Simulation summary

compound; space group; observed; method; mean atomic volume [A^3/atom]
tetragonal TiWAl6; P4/mmm; -; PET-OMat-S (machine-learned potential); 15
rhombohedral InGaSSe; R3m; -; PET-MAD-S 1.6+D3(BJ) (machine-learned potential); 25
monoclinic NaLiAg2In4S8; C2; -; DFT (PBEsol); 24
rhombohedral Hf6W6Bi3Sb; R3; -; DFT (PBE); 20
hexagonal GaI3O9; P63; volume = 14.56 Å³/atom (290 K, diffraction); r2SCAN+D3(BJ)-ATM; 14
orthorhombic Sc2InAlN4; Pmm2; -; DFT (PBEsol); 11
Y3LuO6; R3; -; DFT (PBEsol); 14
monoclinic Cs3RbO4; C2; -; DFT (PBEsol); 25